Computed values

When tetragonal potassium hexachlorostannate in No. 128 is calculated with PBE, the density ρ is 2.506 g/cm3, the mean nearest-neighbour (NN) spacing is 2.662 angstrom, the a-axis length is 7.182 angstrom, the c-axis lattice parameter is 10.52 angstrom and the average distance from the Cl site to its first coordination shell is 2.473 angstrom. As measured, it has a = 7.058, c = 9.978 Å (diffraction). As measured, K2SnCl6 (cubic, Fm-3m) has a density of 2.71 g/cm³. We ran SevenNet-0+D3(BJ) (machine-learned potential) on tetragonal Lu₂AsPO₈ in No. 119 (under biaxial strain of +1.6% in the (100) plane, other dimensions fixed) and found that its ΔE vs. the undeformed cell is 7.403 meV per atom and its mean in-plane normal stress in the tension-positive convention is 5.909 GPa. When MgNi3Mn4O12 in Im-3 is calculated with PBE+U, the largest local spin magnetic moment μ_spin is 3.030 μB. When tetragonal RuNbN₂ in No. 141 (lattice parameters set to TiNbN₂ values) is calculated with r2SCAN, the DOS near EF (about ±0.2 eV) is 0.636 states/eV per atom. When trigonal Nb₂Se₃Te in No. 156 (ordered P3m1 structure with 20% unlike-atom pairs) is calculated with PBE, the DOS near EF (about ±0.4 eV) is 0.729 states/eV per atom. When trigonal Zn₃SSe₂ in No. 156 ([11̄00] axis strained uniaxially by +1%) is calculated with PET-OMat-S+D3(BJ) (machine-learned potential), the ΔE vs. the undeformed cell is 0.568 meV per atom and the stress along the uniaxial loading direction (positive for tension) is 0.831 GPa. When CoCu2Ag in P2/m is calculated with PBE, the average Ag-site bond length (14 nearest neighbors) is 2.813 angstrom. When orthorhombic Eu₂MgO₃ in No. 71 ((010)-plane biaxial strain: -2.4%) is calculated with PBEsol, the DOS near EF (about ±0.2 eV) is 0.550 states/eV per atom, the DOS spin polarization near EF is 88.62 %, the largest local spin magnetic moment μ_spin is 6.588 μB, the ΔE vs. the undeformed cell is 15.05 meV per atom and the mean in-plane normal stress in the tension-positive convention is -7.700 GPa. When MgZn2S3 in P3m1 is calculated with PBEsol, the formation enthalpy is -1.00 eV atom⁻¹. When cubic Co₂VSi in No. 225 (lattice parameters set to Co₂FeSi values) is calculated with r2SCAN, the DOS near EF (about ±0.2 eV) is 0.613 states/eV per atom, the avg. Fermi velocity vF is 2.546 10⁵ m/s, the DOS spin polarization near EF is 99.62 % and the largest local spin magnetic moment μ_spin is 1.192 μB. We ran SevenNet-0+D3(BJ) (machine-learned potential) on rhombohedral Li₂ZrWO₆ in No. 146 ((0001)-plane biaxial strain: -4.5%) and found that its cell volume per atom is 10.4 A^3/atom. When a sheet of H2FeO2 (-1% biaxial strain in its plane) is calculated with HSE06, the largest local spin magnetic moment μ_spin is 3.501 μB.